Calculated properties

| compound | symmetry | case | theory | remark | result | lab value |
|---|---|---|---|---|---|---|
| SrNbO3 | Imma, orthorhombic | - | GGA-PBEsol | - | volume per atom 13 Å³/atom | SrNbO3 (Pnma): volume = 13.07 Å³/atom (diffraction) |
| L12 TaIr3 | Pm-3m | - | vdW-DF2 | - | volume per atom 16 Å³/atom | volume = 14.67 Å³/atom (diffraction) |
| HfSSe | - | sheet | GGA-PBE | - | calculated minimum direct energy gap 1.630 eV | - |
| ordered Zn0.5Hg0.5Br2 | - | 2D sheet | LDA | - | calculated minimum direct energy gap 1.971 eV | - |
| Mn3Sn | I4/mmm, tetragonal | +3.6% biaxial strain in the (001) plane | MS2 | - | magnetic moment 0.2 μB per atom | - |
| CuCo4AlSe8 | F-43m, cubic | -1% uniaxial strain along [111] | GGA-PBE | doubtful: the gap is so narrow that the bands may be inverted | electron effective mass 0.46 m0 | - |
| Al3BSb4 | P-43m | -3% uniaxial strain along [001], other dimensions held | r2SCAN+rVV10 | doubtful: the gap is so narrow that the bands may be crossed or inverted | calculated minimum direct energy gap 0.622 eV | - |
| Na3V3CrO8 | C2/m, monoclinic | - | r²SCAN | - | largest local magnetic moment (spin contribution) 2.810 μ_B | - |
| CdHgZnTe3 | Imm2 | +3% biaxial strain in the (001) plane, other dimensions held | r²SCAN | - | reciprocal of the direction-averaged inverse hole effective mass 0.124 m0; average in-plane stress (σxx + σyy)/2 (tensile > 0) 2.407 GPa | - |
| cobalt pentlandite (Co9S8) | - | - | GGA-PBE | - | unit cell dimension a 9.789 Å; density ρ 5.571 g/cm^3; average distance from each atom to its closest neighbor 2.144 Å; minimum first-shell coordination distance d_min of S 2.095 Å; distance from S to its farthest first-shell neighbor 2.335 Å | a = 9.926 Å (cubic, Co-poor limit), density = 5.34 g/cm³ (pentlandite, X-ray cell) |
| Cd2PI | P3m1, trigonal | - | LDA | - | volume per atom 29 Å³/atom | - |
| cubic CdSe | F-43m, cubic | at 2 GPa | HSE06 | - | calculated band-gap energy 1.3 eV | CdSe (zincblende, F-43m) at ambient pressure: band gap = 1.7 eV (300 K) |
| In3P2As | Cc | - | PBE0@PBE | - | calculated minimum direct energy gap 1.603 eV | - |
| Cd2Zn4S3Te3 | Cm, monoclinic | - | MACE-MPA-0 (machine-learned potential) | - | bulk elastic modulus 45 GPa | - |
| TiVSi4 | F222, orthorhombic | at 1.5 GPa | GGA-PBEsol | - | volume per atom 13 Å³/atom | - |
| TiIrO4 | Pmmm, orthorhombic | +2% uniaxial strain along [010] | MACE-MPA-0 (machine-learned potential) | - | volume per atom 11 Å³/atom | - |